Calculated properties

PBE+U run on Ba3Mn2O7 [I4/mmm] finished: magnetic moment per atom = 0.6 μB/atom
PBE run on MnZnS2 [Cm], +1% (001) biaxial strain finished: magnetic moment per atom = 0.0 μB/atom
PBE run on PdPt2Ni [Pmmm], -3.6% [010] uniaxial strain, lateral dimensions fixed finished: magnetic moment per atom = 0.4 μB/atom
LDA run on Co2Cu [I4/mcm] finished: magnetic moment per atom = 1.1 μB/atom
PW91+U run on NiO [R-3m] finished: magnetic moment per atom = 0.0 μB/atom
PBE run on Sc5Ni4Si6 [Immm] finished: magnetic moment per atom = 0.0 μB/atom
PBEsol run on Mn3NiN [Pm-3m], uniaxial strain ∥ [001]: +0.75% finished: magnetic moment per atom = 1.4 μB/atom
AM05 run on H4CoO2BrCl [Cm], AFM, alternating (010) planes finished: magnetic moment per atom = 0.0 μB/atom
optB88-vdW run on CaAgCoAs2 [I-4m2], -0.5% (001) biaxial strain finished: magnetic moment per atom = 0.0 μB/atom
SCAN run on FeCoF4 [Cmmm], uniaxial strain ∥ [010]: -2.4% finished: magnetic moment per atom = 0.2 μB/atom
PBE run on Co3Sn2 [R-3m], +1.5% (0001) biaxial strain finished: magnetic moment per atom = 0.3 μB/atom
PBE run on VSi4C4Sn [Imm2] finished: magnetic moment per atom = 0.2 μB/atom
PBE+U run on Mn8CoNiO10 [P1] finished: magnetic moment per atom = 0.2 μB/atom
PBEsol run on cubic BaRuO3, under an applied pressure of 8 GPa finished: magnetic moment per atom = 0.2 μB/atom [expt.: BaRuO3 (3C cubic perovskite, Pm-3m) at ambient pressure: saturation moment per atom = 0.16 μB]
AM05 run on NaTiNBr [R3m] finished: magnetic moment per atom = 0.2 μB/atom
TASK run on spinel CdCr2O4, magnetic ordering: ferromagnetic finished: magnetic moment per atom = 0.9 μB/atom
r2SCAN0 run on NaGdO2 [I41/amd] finished: magnetic moment per atom = 1.8 μB/atom
r2SCAN run on Ni3Al [Pm-3m], in the unit cell of Pt3Al finished: magnetic moment per atom = 0.3 μB/atom [expt.: unstrained Ni3Al (L12, Pm-3m): saturation moment per atom = 0.0575 μB]
PBE run on Co3NiSiPb [P3m1], -1.5% uniaxial strain along [0001], other dimensions held finished: magnetic moment per atom = 0.4 μB/atom
WC run on Co3Mn2S2 [R-3m] finished: magnetic moment per atom = 1.0 μB/atom
r2SCAN run on NaMnTi2F11 [C2/m] finished: magnetic moment per atom = 0.3 μB/atom
r2SCAN run on RbMnInF6 [Imma] finished: magnetic moment per atom = 0.0 μB/atom
WC run on FePt2Ni [P4/mmm] finished: magnetic moment per atom = 1.0 μB/atom
LDA run on TiCrC2 [P4/mmm], in the unit cell of TiNbC2 finished: magnetic moment per atom = 0.3 μB/atom